First-principles data

NbMoSe4 [Pmmn] by rev-vdW-DF2 → D(E) averaged from about 0.4 eV below to about 0.4 eV above E_F 0.566 states/eV per atom
Li₂MnCl₄ [I4̄2m], +2.4% (001) biaxial strain by SOGGA → mean atomic volume 24 Å3/atom
ZrCoNiCu [Pmmm] by r2SCAN → D(E) averaged from about 0.2 eV below to about 0.2 eV above E_F 0.250 states/eV per atom, Fermi-surface average of v_F 2.995 10⁵ m/s, VRH shear modulus G 82.17 GPa, Hill-averaged Young's modulus 213.6 GPa, Voigt-Reuss-Hill Poisson ratio ν_VRH 0.299, longitudinal wave velocity of the polycrystalline aggregate 5.757 km s⁻¹
rock-salt YSe [Fm-3m], +1.6% uniaxial strain along [001] by r2SCAN → mean atomic volume 24 Å3/atom; vs lab value: unstrained YSe (Fm-3m): volume 23.19 Å³/atom (diffraction)
C₂₆H₁₂Br₄FeO₂S₁₂ [C2/c] by HSE06+D3(BJ) → net spin moment 0.1 μ_B/atom
WTiS₂Se₂ [P6̄m2] by r2SCAN+D3(BJ) → formation enthalpy -1.0 eV/atom
LuNiZn₄ [F4̄3m], at the lattice parameters of LuRuZn₄ by PBEsol+DMFT → maximum dynamically screened moment of a d shell in the paramagnetic state 0.100 μB, largest unscreened (instantaneous) d-shell local moment 0.964 μB, m*/m_band 1.154
GaAl₃P₂Sb₂ [Amm2], uniaxial strain ∥ [001]: -2% by r2SCAN+D3(BJ) → average electron effective mass 0.21 m_e